Calculated properties

* F2OTi (No. 15), fixed VOF2 cell: AM05 computed bandgap energy 2.17 eV; vs lab value: unstrained F2OTi (cubic, Pm-3m): band gap 2.97 eV (powder, UV-Vis diffuse reflectance)